First-principles data

| formula | symmetry | case | experiment | method | remark | result |
|---|---|---|---|---|---|---|
| SrHfO3 | Cmcm | -2% biaxial strain in the (001) plane | unstrained SrHfO3 (cubic perovskite, Pm-3m): band gap 6.1 eV | r2SCAN | - | theoretical band gap 4.46 eV |
| Mg2Pd | I4/mmm | - | - | HSE06 | - | volume 18.0 Å³ per atom |
| MoGe | P4/nmm | - | - | PBEsol | - | elastic constant C13 141.7 GPa; elastic constant C33 296.8 GPa; elastic constant C44 166.4 GPa; Poisson's ratio (Hill average) 0.235; longitudinal speed of sound in a polycrystal 6.324 km/s; transverse speed of sound in a polycrystal 3.724 km/s |
| 21R-SiC | - | - | SiC (3-layer polytype, F-43m): highest zone-centre phonon 795 cm⁻¹ (Raman) | PBEsol | without LO-TO splitting | highest zone-center phonon 939 cm⁻¹ |
| FrAlS₂ | C2/c | in the unit cell of FrGaS₂ | - | r2SCAN | - | static dielectric constant 7.2 |
| MoPt₄ | I4/m | (001) biaxial strain, ε = +1% | - | mBEEF | - | volume 14.7 Å³ per atom |
| Pd₂ZnAl | P4/mmm | - | - | HSE06 | without LO-TO splitting | highest zone-center phonon 293 cm⁻¹ |
| TaWRu4Pt2 | I4/mmm | - | - | LDA | doubtful: it includes the strain energy of another functional's geometry | formation energy -0.33 eV per atom |
| GaAl₂BP₄ | R3m | (0001) biaxial strain, ε = -1.2% | - | r2SCAN | - | static dielectric constant 10.2 |
| AlN | P42/mnm | at 3 GPa | AlN (F-43m): highest zone-centre phonon 646 cm⁻¹ (film, infrared spectroscopic ellipsometry) | r2SCAN | without LO-TO splitting | highest zone-center phonon 847 cm⁻¹ |
| V₂Ir₃Si | P4/mmm | - | - | LDA (VWN) | - | theoretical band gap 0.00 eV |
| Al₂Ga₂P₂BiSb | Pmm2 | - | - | PBEsol | - | bulk modulus 62 GPa |
| Si5C3 | R3m | +2% uniaxial strain along [0001] | - | r²SCAN+D3(BJ)-ATM | - | density of states within about 0.2 eV of the Fermi level 0.165 states/eV per atom; uniaxial stress, positive in tension 8.087 GPa |
| LuScSe₂O₆F₂ | Pm | - | - | optB88-vdW | doubtful: it includes the strain energy of another functional's geometry | formation energy -2.49 eV per atom |
| Li₂AlF₅ | P4/mmm | - | - | PET-MAD-S 1.6+D3(BJ) (machine-learned potential) | - | volume 11.9 Å³ per atom |
| Sr₂Ir₃Ag | R3̄m | - | - | HSE06 | - | density of states within about 0.2 eV of the Fermi level 0.737 states/eV per atom |
| HfIn₂Tl | I4̄m2 | - | - | optB88-vdW | - | volume 23.2 Å³ per atom |
| Si₆GeSn₅ | P3m1 | - | - | PBEsol | - | formation energy 0.14 eV per atom |
| wurtzite BP | P6₃mc | ε_[0001] = +1.6%, uniaxial | unstrained BP (zinc blende, F-43m): highest zone-centre phonon 794 cm⁻¹ (300 K, Raman scattering) | PBEsol | without LO-TO splitting | highest zone-center phonon 802 cm⁻¹ |
| Al₃As₂Sb | I4̄m2 | (001) biaxial strain, ε = -1.5% | - | PET-OMat-S (machine-learned potential) | - | energy relative to the unstrained cell 3.487 meV/atom; mean in-plane stress, positive in tension -1.482 GPa |
| Ca₂LaTaO₆ | R3̄ | - | - | SevenNet-0 (machine-learned potential) | - | lowest optical phonon at the zone centre (negative if imaginary) 120.4 cm⁻¹ |
| AgIn₂ | Fm3̄m | - | - | PET-OMAD-S (machine-learned potential) | - | bulk modulus 57 GPa |
| Mg₅Pd | P6̄2m | - | - | PBEsol | - | theoretical band gap 0.00 eV |
| Ta₂GaC | R3m | - | - | PBEsol | - | density of states within about 0.2 eV of the Fermi level 0.346 states/eV per atom; mean Fermi velocity 5.436 10⁵ m/s; shear modulus (Hill average) 127.0 GPa; Young's modulus (Hill average) 317.5 GPa; elastic constant C11 373.9 GPa; elastic constant C12 114.2 GPa |